Calculated properties

DFT (r2SCAN) predicts that W2B3 (Imm2) (-0.5% biaxial strain in the (100) plane) has a cell parameter a of 3.045 angstrom, a b-axis length of 3.069 angstrom, a c lattice constant of 10.33 angstrom, a density of 13.77 g/cm³, a mean nearest-neighbour distance of 1.981 angstrom and a d_min(W–first shell) of 2.249 angstrom.

DFT (r2SCAN) predicts that Sb4N6Se (Pnnm) (remark: doubtful) has a cell parameter a of 6.657 angstrom.

DFT (r2SCAN) predicts that NiVO4 (P2/c) (at 3 GPa) has a cell parameter a of 4.285 angstrom, a b-axis length of 5.349 angstrom, a c lattice constant of 4.776 angstrom, a density of 5.267 g/cm³, a mean nearest-neighbour distance of 1.821 angstrom and a d_min(O–first shell) of 1.777 angstrom.

DFT (r2SCAN) gives Cu2GeS3 (Imm2) (at 10 GPa) a cell parameter a of 3.611 angstrom, a b-axis length of 10.77 angstrom, a c lattice constant of 5.123 angstrom, a density of 4.933 g/cm³, a mean nearest-neighbour distance of 2.181 angstrom and a d_min(S–first shell) of 2.160 angstrom. In the lab, Cu2GeS3 (cubic, F-43m) at ambient pressure shows a density of 4.45 g/cm³ (experimental, not X-ray).

HSE06+D3 predicts that HfSe3 (Cmcm) (-1% biaxial strain in the (010) plane) has a cell parameter a of 5.311 angstrom, a b-axis length of 19.41 angstrom, a c lattice constant of 3.674 angstrom, a density of 7.286 g/cm³, a mean nearest-neighbour distance of 2.519 angstrom and a d_min(Hf–first shell) of 2.692 angstrom.

DFT (r2SCAN) predicts that MoPt3Cu2 (No. 123) (-1% biaxial strain in the (001) plane) has a cell parameter a of 2.740 angstrom, a c lattice constant of 11.15 angstrom, a density of 16.03 g/cm³, a mean nearest-neighbour distance of 2.665 angstrom, a d_min(Cu–first shell) of 2.625 angstrom and a maximum distance from Cu to its first-shell neighbors of 2.740 angstrom.

DFT (r2SCAN) predicts that RuIrNi3Al5 (No. 99) (+3% biaxial strain in the (001) plane) has a cell parameter a of 3.030 angstrom, a c lattice constant of 13.92 angstrom, a density of 7.851 g/cm³, a mean nearest-neighbour distance of 2.533 angstrom, a d_min(Ni–first shell) of 2.503 angstrom and a maximum distance from Ni to its first-shell neighbors of 3.030 angstrom.

DFT (r2SCAN) predicts that LuNiGa5 (No. 123) (+1.5% biaxial strain in the (001) plane) has a cell parameter a of 4.250 angstrom, a c lattice constant of 6.555 angstrom, a density of 8.168 g/cm³, a mean nearest-neighbour distance of 2.606 angstrom, a d_min(Ni–first shell) of 2.484 angstrom and a maximum distance from Ni to its first-shell neighbors of 2.484 angstrom.

rev-vdW-DF2 predicts that ReSeTe (P-1) has a cell parameter a of 6.848 angstrom, a b-axis length of 7.022 angstrom, a c lattice constant of 7.037 angstrom, a density of 9.200 g/cm³ and a mean nearest-neighbour distance of 2.552 angstrom.

hybrid DFT (HSE06) predicts that CN (No. 58) has a cell parameter a of 3.912 angstrom, a b-axis length of 5.262 angstrom, a c lattice constant of 2.357 angstrom, a density of 3.562 g/cm³, a mean nearest-neighbour distance of 1.423 angstrom and a d_min(N–first shell) of 1.423 angstrom. When it is measured, a = 3.935 Å (single crystal, synchrotron single-crystal XRD, on the paper's own axes).

DFT (r2SCAN) predicts that LaRhPdSbAs (No. 129) (-3% biaxial strain in the (001) plane) has a cell parameter a of 4.386 angstrom, a c lattice constant of 10.47 angstrom, a density of 8.988 g/cm³, a mean nearest-neighbour distance of 2.693 angstrom, a d_min(As–first shell) of 2.448 angstrom and a maximum distance from As to its first-shell neighbors of 2.448 angstrom.

DFT (r2SCAN) predicts that CsCoCl3 (P63/mmc) has a cell parameter a of 7.249 angstrom, a c lattice constant of 5.978 angstrom, a density of 3.639 g/cm³, a mean nearest-neighbour distance of 2.683 angstrom, a d_min(Co–first shell) of 2.447 angstrom and a maximum distance from Co to its first-shell neighbors of 2.447 angstrom. In experiments on CsCoCl3 (P63/mmc), a = 7.19, c = 6.03 Å (hexagonal, CsNiCl3 type).

DFT (r2SCAN) gives ordered Cs0.5K0.5O (No. 15) a cell parameter a of 7.232 angstrom, a b-axis length of 7.392 angstrom, a c lattice constant of 6.953 angstrom, a density of 3.700 g/cm³, a mean nearest-neighbour distance of 2.126 angstrom and an angle β between the conventional lattice vectors a and c of 99.79 degrees.

DFT-PBEsol gives MnCo4In3 (No. 166) (+1% biaxial strain in the (0001) plane) a cell parameter a of 4.298 angstrom, a c lattice constant of 20.86 angstrom, a density of 9.477 g/cm³, a mean nearest-neighbour distance of 2.540 angstrom, a d_min(Mn–first shell) of 2.541 angstrom and a maximum distance from Mn to its first-shell neighbors of 2.626 angstrom.

DFT (r2SCAN) gives Y4Zn3Ga (No. 166) (+3.6% uniaxial strain along [1-100]) a cell parameter a of 5.162 angstrom, a c lattice constant of 24.61 angstrom, a density of 5.583 g/cm³, a mean nearest-neighbour distance of 3.049 angstrom, a d_min(Ga–first shell) of 3.074 angstrom and a maximum distance from Ga to its first-shell neighbors of 3.172 angstrom.

DFT (r2SCAN) gives Ti2CuAl2 (No. 160) (+1% uniaxial strain along [0001]) a cell parameter a of 2.869 angstrom, a c lattice constant of 33.28 angstrom, a density of 4.477 g/cm³, a mean nearest-neighbour distance of 2.714 angstrom, a d_min(Al–first shell) of 2.588 angstrom and a maximum distance from Al to its first-shell neighbors of 2.869 angstrom.